DFT results

According to vdW-DF-cx, silver gold fluoride (AgAuF4) [No. 140] (+2% isotropic strain within the (001) plane) has an average volume per atom of 15.0 A^3/atom. In the lab, unstrained AgAuF4 (I4/mcm) shows a volume of 15.12 Å³/atom (diffraction).
At the MACE-MPA-0 (machine-learned potential) level, NiAu [R-3m] (-1% biaxial strain in the (0001) plane) shows an average volume per atom of 14.6 A^3/atom.
At the SevenNet-0+D3(BJ) (machine-learned potential) level, Ga3InS2Se2 [No. 156] shows an average volume per atom of 24.4 A^3/atom.
According to PET-MAD-S 1.6 (machine-learned potential), Hg2Se2SnTe [No. 44] has an average volume per atom of 26.7 A^3/atom.
According to DFT-LDA, WC-type NNb [No. 187] (+1% isotropic strain within the (0001) plane) has an average volume per atom of 10.7 A^3/atom. As measured, unstrained NNb (P-6m2) has a volume of 10.44 Å³/atom (diffraction).
At the GGA-PBEsol level, copper nickel indium antimonide (Cu3Ni3In2Sb2) [No. 25] (-1.2% isotropic strain within the (001) plane) shows an average volume per atom of 15.8 A^3/atom.
According to GGA-PBEsol, titanium tantalum cobalt silicide (TiTaCo2Si2) [No. 31] (uniaxial [001] strain of +1%) has an average volume per atom of 12.8 A^3/atom.
At the PET-OMat-S (machine-learned potential) level, CoIr3Si4 [Pm] shows an average volume per atom of 13.8 A^3/atom.
At the PET-OMat-S (machine-learned potential) level, SnSi2CGe2 [Imm2] (-1.2% biaxial strain in the (001) plane) shows an average volume per atom of 19.4 A^3/atom.
According to GGA-PBEsol, KO4Br [I41/a] has an average volume per atom of 16.6 A^3/atom. Experiment gives KO4Br (Pnma) a volume of 16.50 Å³/atom (diffraction).
At the PBE+D3(BJ) level, tungsten molybdenum rhenium sulfide (WMo2ReS8) [No. 25] shows an average volume per atom of 17.2 A^3/atom.
According to GGA-PBE, ordered CdSe0.5Te0.5 [No. 166] has an average volume per atom of 26.2 A^3/atom.
According to revTPSS, Cd2SbTaAs4 [Pmm2] has an average volume per atom of 28.2 A^3/atom.
At the DFT-LDA level, cubic BaZrO3 [Pm-3m] (at 3 GPa) shows an average volume per atom of 14.1 A^3/atom. When BaZrO3 (Pm-3m) at ambient pressure is measured, the volume is 14.73 Å³/atom (diffraction).
At the PBEsol+D3 level, ordered Mg0.5Zn0.5Se [No. 156] (uniaxial [0001] strain of +0.75%) shows an average volume per atom of 24.3 A^3/atom.
According to DFT-LDA, cesium potassium ruthenium fluoride (CsKRuF6) [No. 216] has an average volume per atom of 16.4 A^3/atom.
At the PET-OMAD-S (machine-learned potential) level, GeS2Se2Si [No. 1] (ordered P1 structure with 58% unlike-atom pairs) shows an average volume per atom of 24.4 A^3/atom.
According to GGA-PBEsol, As2Nb3P2Ta [No. 8] has an average volume per atom of 16.3 A^3/atom.
According to PET-OMAD-S (machine-learned potential), β-Ga2O3 [C2/m] has an average volume per atom of 10.6 A^3/atom. When Ga2O3 (C2/m) is measured, the volume is 10.44 Å³/atom (273 K, diffraction).
According to GGA-PBE, pyrochlore Y2Ge2O7 [Fd-3m] (+2.4% uniaxial strain along [111]) has an average volume per atom of 11.6 A^3/atom. Experimentally, unstrained Y2Ge2O7 (P43212) has a volume of 13.01 Å³/atom (295 K, diffraction).
According to PET-OMAD-S (machine-learned potential), CHfNNb [No. 156] has an average volume per atom of 11.2 A^3/atom.
According to PBE+U, BrClEu [No. 62] has an average volume per atom of 27.9 A^3/atom.
At the GGA-PBE level, scandium indium bismuth oxide (ScInBi2O6) [No. 146] shows an average volume per atom of 14.6 A^3/atom.
According to PET-OMat-S (machine-learned potential), cesium gold sulfide (Cs4Au6S5) [No. 157] (uniaxial [0001] strain of +1.5%) has an average volume per atom of 36.3 A^3/atom. Experimentally, unstrained Cs4Au6S5 (P31m) has a volume of 32.04 Å³/atom (diffraction).
At the DFT-LDA level, ordered Cd0.5Zn0.5Te [No. 156] shows an average volume per atom of 30.5 A^3/atom.
According to MACE-MPA-0+D3(BJ) (machine-learned potential), barium titanium tin oxide (Ba2TiSnO6) [No. 123] has an average volume per atom of 13.6 A^3/atom.
At the SevenNet-l3i5 (machine-learned potential) level, potassium lithium niobium oxide (KLiNb2O6) [No. 155] shows an average volume per atom of 12.6 A^3/atom.
According to PET-MAD-S 1.6 (machine-learned potential), BrHg2P [No. 160] has an average volume per atom of 29.8 A^3/atom.
According to GGA-PBEsol, Heusler Co2FeGe [Fm-3m] has an average volume per atom of 11.4 A^3/atom.
At the GGA-PBE level, iridium vanadium niobium oxide (IrV2NbO8) [No. 12] shows an average volume per atom of 10.8 A^3/atom.
According to PET-OMat-S+D3(BJ) (machine-learned potential), SrAlGeH [P3m1] has an average volume per atom of 18.8 A^3/atom.
According to PBE+D3(BJ), S2Se2VW [No. 156] has an average volume per atom of 18.2 A^3/atom.